Calculated properties

Al₂Ta₃SiC₅ in P1, #1 / DFT (PBEsol) / atomic volume 11 A^3/atom
AlInCdO₄ in Imma, #74 / MACE-MPA-0 (machine-learned potential) / atomic volume 13 A^3/atom
lanthanum oxyselenide (La₂O₂Se) in P3̄m1, #164 / DFT (PBEsol) / atomic volume 20 A^3/atom; vs expt.: volume 20.44 Å³/atom (diffraction)
Sn₂Cu₃Mn₃ in Amm2, #38 / MACE-MPA-0 (machine-learned potential) / atomic volume 15 A^3/atom